Simulation summary

## WNbCo6 in P-6m2
GGA-PBEsol results
magnetic moment: 0.0 μB per atom

## KCuCl2 in P4/mmm
GGA-PBE results
crystal density: 2.942 g/cm³
average nearest-neighbour interatomic distance: 2.884 angstrom
lattice parameter along the a axis: 4.121 angstrom
lattice parameter c: 5.768 angstrom
average distance from the K site to its 6 nearest neighbors: 2.904 angstrom

## westerveldite (FeAs)
r2SCAN+rVV10 results
average DOS within approximately ±0.4 eV of the Fermi level: 0.253 states/eV per atom
maximum atom-resolved spin moment: 1.933 μ_B
expt.: ordered moment 0.5 μB (orthorhombic MnP-type, powder, for Fe, 12 K, neutron diffraction)

## BiAlO3 in Pmm2, pressurized to 12 GPa
GGA-PBE results
average DOS within approximately ±0.2 eV of the Fermi level: 0.354 states/eV per atom

## B2 NiAl in Pm-3m
GGA-PBE results
average DOS within approximately ±0.2 eV of the Fermi level: 0.423 states/eV per atom
Fermi-surface average of v_F: 7.277 10⁵ m/s

## BaCaZn2Ge2 in P-6m2
MACE-MPA-0 (machine-learned potential) results
B_0: 44 GPa

## Ag6AsPO8 in P23, pressurized to 4 GPa
MACE-MPA-0 (machine-learned potential) results
volume: 14 Å3/atom

## InAl4As3Sb2 in R3m
GGA-PBE results
effective mass of electrons: 0.08 m₀

## InGa4P2As3 in R3m
GGA-PBEsol results
directionally averaged hole effective mass (harmonic mean): 0.101 m₀

## InGaAlAs3 in Cm
GFN1-xTB (tight binding) results
remark: without LO-TO splitting
maximum zone-center phonon frequency (no LO-TO splitting): 358 cm^-1

## TlAsPb2N4 in I-4, pressurized to 4 GPa
DFT-LDA results
calculated band-gap energy: 0.6 eV

## B1 CaS
PET-OMAD-S (machine-learned potential) results
B_0: 62 GPa
expt.: bulk modulus 56.7 GPa (oldhamite, XRD under pressure)

## fluorite-type SiO2
PBE0@PBE results
calculated band-gap energy: 4.0 eV
expt.: SiO2 (amorphous, fused silica): band gap 9.0 eV (298 K)

## WZ InP
GGA-PBE results
Debye temperature Θ_D from the average sound velocity: 289.7 K
expt.: InP (zincblende, F-43m): Debye temperature 420 K (273 K, calorimetric)

## ThMoB4 in Cmmm
PET-MAD-S 1.6 (machine-learned potential) results
lowest ω_opt(Γ) (< 0 if imaginary): 117.8 cm^-1

## Fe5Pt3 in Im-3m
revTPSS results
average DOS within approximately ±0.2 eV of the Fermi level: 1.229 states/eV per atom
spin polarization near the Fermi level: -76.83 %
maximum atom-resolved spin moment: 2.996 μ_B